r2SCAN+U gives Ni₅HfO₄(BO₃)₂ (Pnma) a cell volume per atom of 9.8 Å³/atom. When it is measured, the volume is 9.78 Å³/atom (diffraction).

DFT (r2SCAN) gives ThMgAsN (R3̄m) a cell volume per atom of 20.8 Å³/atom.

r2SCAN+rVV10 gives CaSn₂O₄ (Imma) a cell volume per atom of 15.2 Å³/atom.

r2SCAN+rVV10 predicts that antimony telluride (Sb₂Te₃) (Pnma) (non-spin-polarized) has a cell volume per atom of 34.6 Å³/atom. When Sb2Te3 (R-3m) is measured, the volume is 31.97 Å³/atom (302 K, diffraction).

DFT (r2SCAN) gives InTaO3 (R3m) a cell volume per atom of 14.8 Å³/atom.

rev-vdW-DF2 predicts that Tl₂SrTe₂ (R3̄m) has a cell volume per atom of 36.7 Å³/atom.

DFT (r2SCAN) predicts that La₈Al₂W₁₄O₅₁ (P3̄) has a cell volume per atom of 13.1 Å³/atom.

DFT (r2SCAN) gives Be2(BO3)(OH) (Pbca) a cell volume per atom of 8.2 Å³/atom. In experiments on Be2(BO3)(OH) (Pbca), the volume is 8.26 Å³/atom (diffraction).

DFT (r2SCAN) predicts that elpasolite cesium sodium yttrium fluoride has a cell volume per atom of 18.4 Å³/atom.

rev-vdW-DF2 predicts that magnesium thioaluminate (MgAl₂S₄) (R3̄m) has a cell volume per atom of 20.7 Å³/atom. Experiment gives MgAl2S4 (Pnma) a volume of 19.10 Å³/atom (diffraction).

DFT (r2SCAN) gives Ba2Nb5V3O12 (Cmmm) a cell volume per atom of 12.3 Å³/atom.

r2SCAN+rVV10 predicts that La₃Cu₃Bi₄ (I4̄3d) has a cell volume per atom of 25.2 Å³/atom.